Computed values

formula, space group, system, method, remark, result, expt.
monoclinic SnSiS2Se2, "C2, No. 5", +1.5% (001) biaxial strain, PBEsol, -, average volume per atom 26.9 Å³/atom, -
orthorhombic Cd2HgS3, "Imm2, No. 44", -2.25% (001) biaxial strain, r2SCAN, -, average volume per atom 25.3 Å³/atom, -
tetragonal Fe2PdNi, "P4/mmm, No. 123", -1.5% (001) biaxial strain, PBEsol, -, a-axis lattice constant 3.561 Å; unit cell dimension c 3.730 Å; density 9.719 g/cm3; average distance from each atom to its closest neighbor 2.518 Å; shortest Fe–X distance (X in the first shell) 2.518 Å; longest Fe–X distance (X = first-shell neighbor) 2.578 Å, -
trigonal Cd2SeTe, "P3m1, No. 156", +2.25% (0001) biaxial strain, bond-order (force field), without LO-TO splitting, highest optical phonon frequency at Γ 208 1/cm, -
V, Im-3m, +0.5% biaxial strain in the (110) plane, PBEsol, -, D(E) averaged from about 0.2 eV below to about 0.2 eV above E_F 1.713 states/eV per atom; mean Fermi speed 4.074 10⁵ m/s; strain-induced change in total energy 0.288 meV/atom; ⟨σ_∥⟩ (tension positive) 0.868 GPa, -
rhombohedral perovskite LaMnO3, -, -, RPBE, -, theoretical bandgap energy 0.00 eV, "LaMnO3 (orthorhombic perovskite, Pnma): band gap = 1.3 eV"
hexagonal La2O3, -, -3% (11-20) biaxial strain, r2SCAN, doubtful, harmonic mean of the directional hole effective masses 1.703 mₑ, -
monoclinic GeSn2N4, "Pm, No. 6", -, PET-OMat-S+D3(BJ) (machine-learned potential), -, average volume per atom 14.9 Å³/atom, -
monoclinic MgZnO2, "Cm, No. 8", under 3 GPa pressure, MACE-MPA-0 (machine-learned potential), -, average volume per atom 12.0 Å³/atom, -
rhombohedral TiCr3O6, "R3, No. 146", -, PBE+rVV10L, -, net magnetic moment μ 0.20 μB per atom, -
kappa-Fe3AlC, Pm-3m, -0.75% biaxial strain in the (110) plane, PBEsol, doubtful, longest Fe–X distance (X = first-shell neighbor) 1.849 Å; ε_⊥ (normal to the (110) plane) -0.046 %, -
tetragonal Y3Si6N11, "P4bm, No. 100", under 12 GPa pressure, TPSS, -, theoretical E_g^dir 3.248 eV, -
rhombohedral ScAgF4, "R-3m, No. 166", -, PET-MAD-S 1.6+D3(BJ) (machine-learned potential), -, G_VRH 28.38 GPa; modulus of elasticity (Hill average) 76.95 GPa; elastic stiffness coefficient c11 134.9 GPa; elastic stiffness coefficient c12 83.65 GPa; elastic stiffness coefficient c13 62.20 GPa; elastic stiffness coefficient c33 120.2 GPa, -
FeBr2, -, isolated sheet, WC, doubtful: it includes the strain energy of another functional's geometry, formation enthalpy -0.54 eV/atom, -
TaVSe5, Pm, -, PBEsol, without LO-TO splitting, highest optical phonon frequency at Γ 336 1/cm, -
tetragonal K2Zn6O7, "P42/mnm, No. 136", -0.75% (100) biaxial strain, r2SCAN, -, conduction-band effective mass 0.27 mₑ, -
tetragonal InAl2Bi3, "I-4m2, No. 119", -, PBE, without LO-TO splitting, highest optical phonon frequency at Γ 289 1/cm, -
orthorhombic KBiHf2O6, "Amm2, No. 38", -, r2SCAN, -, density 8.306 g/cm3; average distance from each atom to its closest neighbor 2.129 Å; a-axis lattice constant 8.236 Å; cell length b 5.764 Å; unit cell dimension c 5.904 Å; mean distance d_avg of the 11 nearest atoms from the Bi site 2.799 Å, -
rhombohedral Ti2NbTa2C5, "R3m, No. 160", uniaxial strain ε = -0.75% along [0001], PET-OMAD-S (machine-learned potential), -, average volume per atom 10.5 Å³/atom, -
orthorhombic ZrVN2, "Imm2, No. 44", -, PBEsol, -, net magnetic moment μ 0.15 μB per atom, -
trigonal TaSiC2, "P3m1, No. 156", -, MACE-MPA-0 (machine-learned potential), -, elastic stiffness coefficient c44 41.48 GPa, -
monoclinic In4GaSb5, "Cm, No. 8", -, PBE, -, shortest In–X distance (X in the first shell) 2.858 Å; longest In–X distance (X = first-shell neighbor) 2.878 Å, -
cubic BaZrO3, Pm-3m, -, PBEsol, -, conduction-band effective mass 0.47 mₑ, -
WMoSi4, P2, +1.5% uniaxial strain along [100], PBEsol, -, average volume per atom 13.4 Å³/atom, -
Sc5AlN6, P4/mmm, -, PBE0, "doubtful: the step to a band edge, which was taken from another method's bands, may not hold here", theoretical E_g^dir 1.697 eV, -
rock-salt TiN, "Fm-3m, No. 225", "+2% strain along the [001] axis, no transverse cell relaxation", SevenNet-l3i5 (machine-learned potential), -, wavenumber of the lowest-lying optical phonon at the Brillouin zone centre (negative if imaginary) 427.9 1/cm, -
trigonal BaCr2Si2O8, "P-3m1, No. 164", -, r2SCAN, -, largest atomic spin magnetic moment 2.770 Bohr magnetons, -
AgAsO2, C2, -, PBEsol, -, static dielectric constant ε_0 9.1, -
2H-WSe2, -, -3% (0001) biaxial strain, LDA, -, theoretical bandgap energy 0.72 eV, WSe2 (P63/mmc): band gap = 1.2 eV (n-type)
tetragonal WCrN, "P4/nmm, No. 129", -, MACE-MPA-0 (machine-learned potential), -, wavenumber of the lowest-lying optical phonon at the Brillouin zone centre (negative if imaginary) 54.68 1/cm, -
MgHfZr2, Pmm2, -, SCAN, doubtful: it includes the strain energy of another functional's geometry, formation enthalpy 0.09 eV/atom, -
awaruite (FeNi3), -, uniaxial strain ε = +1.5% along [111], MACE-MPA-0 (machine-learned potential), -, average volume per atom 11.3 Å³/atom, unstrained FeNi3 (Pm-3m): volume = 11.14 Å³/atom (diffraction)